tetragonal WPtAu [P4/nmm]; HSEsol; electronic density of states near the Fermi level (within about 0.2 eV) 0.356 states/eV per atom
(100)-oriented tetragonal CaLa2O2 surface [I4/mmm], thickness t = 8.2 Å; HSE (remark: doubtful); electronic density of states near the Fermi level (within about 0.2 eV) 0.522 states/eV per atom
Ca5Ga2Al [Fmmm]; r²SCAN+SOC; electronic density of states near the Fermi level (within about 0.4 eV) 0.735 states/eV per atom
rhombohedral La8Ir3Te4Se [R-3m], neutral Ir-on-Te antisite defect (Ir(Te)) (site 2 of 2), 32-site supercell; r²SCAN; electronic density of states near the Fermi level (within about 0.4 eV) 0.700 states/eV per atom
rhombohedral Cs5CuBi2 [R-3m], neutral vacant Bi site (Va(Bi)), 32-atom cell, μi = μi(pure element); WC (remark: doubtful: it includes the strain energy of another functional's geometry); formation enthalpy 2.93 eV
fcc platinum, substitutional Nb (Nb(Pt)), 3.7% Nb doping; WC; electronic density of states near the Fermi level (within about 0.4 eV) 1.305 states/eV per atom
tetragonal Ba2Mg3AlGe4 [P-4m2]; HSE; electronic density of states near the Fermi level (within about 0.4 eV) 0.162 states/eV per atom
trigonal HfZrS3Te [P-3m1]; r²SCAN+D3(BJ); a-axis length 3.717 angstrom; c lattice constant 24.58 angstrom
Ti4Pd4Zn [I4/mmm]; r²SCAN; electronic density of states near the Fermi level (within about 0.4 eV) 0.879 states/eV per atom
A15 Mo3Ge, substitutional Y impurity at the Mo site (Y(Mo)), 1 out of 24; HSE; substitution energy E_sub 1.25 eV
tetragonal TiPd2 [I4/mmm], substitutional Au impurity at the Pd site (Au(Pd)), 1 out of 18; r²SCAN; a-axis length 3.266 angstrom; c lattice constant 8.647 angstrom; doped-site bond distance d_avg, averaged over the 14 nearest neighbours 2.919 angstrom; volume change per atom 0.586 %
hexagonal TiNi3Ge2 [P63/mmc], substitutional Sn impurity at the Ge site (Sn(Ge)), 1 out of 12; PET-OMat-S (machine-learned potential); substitution energy E_sub 0.68 eV
hexagonal Hf4GaGeC2 [P-6m2]; MACE-MPA-0 (machine-learned potential); Voigt–Reuss–Hill shear modulus 87.05 GPa; Hill Young's modulus EH 218.1 GPa; elastic stiffness c11 267.1 GPa; elastic stiffness c12 102.9 GPa; elastic stiffness c13 92.95 GPa; elastic stiffness c33 218.2 GPa
monoclinic Ti2Ta2Nb2C3 [C2/m]; r²SCAN; electronic density of states near the Fermi level (within about 0.2 eV) 0.389 states/eV per atom
TiMo2NbC4 [C2/m]; r²SCAN; electronic density of states near the Fermi level (within about 0.2 eV) 0.251 states/eV per atom
trigonal CeTi2O6 [P-31m]; SCAN+rVV10 (remark: doubtful: it includes the strain energy of another functional's geometry); heat of formation -3.56 eV atom⁻¹; vs experimental value: CeTi2O6 (C2/m): formation enthalpy = -2949 kJ/mol, or -3.396 eV/atom (298 K, oxide melt drop solution calorimetry)